crystal	space group	case	expt.	functional	remark	result
Sc2TiRh5B2	P4/mbm	-	-	r2SCAN	-	net spin moment 0.0 μ_B/atom
Mn3Al5	I4/mmm	-	-	PBEsol+DMFT at 600 K with a fixed double counting, paramagnetic	-	energy gap from paramagnetic DMFT 0.0 eV; instantaneous on-site magnetic moment m_inst (DMFT) 2.883 μ_B; long-lived local magnetic moment (DMFT) 2.44 μ_B
Fe2Al9	P21/c	-	-	r2SCAN	the magnetic order is undecided	largest atom-resolved magnetic moment 0.44 μ_B; saturation magnetic polarisation J_s 0.06 T; absolute spin polarisation at the Fermi level 17.8 %; energy by which FM order is favored over the best competing order 4 meV per magnetic atom
Cu2B2Se3S	C2	-	-	HSE06	-	net spin moment 0.0 μ_B/atom
Ge2Se3	P21/c	start: HSE06	-	derived from G0W0@HSE06	-	band gap increase from HSE06 to G0W0 0.33 eV
Pb2CrF7	P21/c	-	-	r²SCAN+U	the magnetic order is undecided	net spin moment 0.3 μ_B/atom
ReAlGe	P4/nmm	-	-	r2SCAN	-	V/N 14 A^3/atom
Zn4Se3S	R3m	-	-	r2SCAN	-	net spin moment 0.0 μ_B/atom
LiPtAl2	Fm-3m	-	-	PBEsol	-	net spin moment 0.0 μ_B/atom
ilmenite-type NiTiO3	-	-	ordered moment = 2.2 μB (trigonal, for Ni, 4.2 K), saturation moment per atom = 0.446 μB (in a saturating field, 1.5 K, pulsed-field magnetisation)	r2SCAN	-	largest atom-resolved magnetic moment 1.62 μ_B; saturation magnetic polarisation J_s 0.00 T; energy by which FM order is favored over the best competing order -5 meV per magnetic atom
Cu2Mg(PO4)2	P1	-	-	r²SCAN+U	-	bulk modulus 94 GPa
MnFeGe2	P21	-	-	r2SCAN	-	net spin moment 1.2 μ_B/atom